Computed values

- hexagonal TiVWB6 (P-6m2): r2SCAN formation energy -0.7 eV/atom
- Sr3Ta4O12 (Im-3): r2SCAN formation energy -3.2 eV/atom
- rhombohedral Sc2Mg2N (R-3m): vdW-DF-cx formation energy -0.9 eV/atom
- beta-trisilicon tetranitride: r2SCAN+rVV10 formation energy -1.3 eV/atom [lab value: formation enthalpy -828 kJ/mol (powder, 298.15 K, fluorine combustion calorimetry)]
- Mn3Ni4Al (Im-3m): r2SCAN formation energy -0.4 eV/atom
- Zr2Te (P-62m): r2SCAN formation energy -0.6 eV/atom
- tetragonal dizinc stannate (Zn2SnO4) (P4_122), no spin: r2SCAN formation energy -1.7 eV/atom
- MoAl (P-3m1): r2SCAN formation energy -0.1 eV/atom
- hexagonal NdMg3Pt2 (P6/mmm): r2SCAN formation energy -0.8 eV/atom
- tetragonal Zn8TeSe2S5 (P-4): r2SCAN formation energy -0.9 eV/atom
- tetragonal Th4Cr2Co2Si6CSe2 (I4/mmm): r2SCAN formation energy -0.9 eV/atom
- tetragonal YHf8Al3 (P4/mmm): r2SCAN formation energy -0.2 eV/atom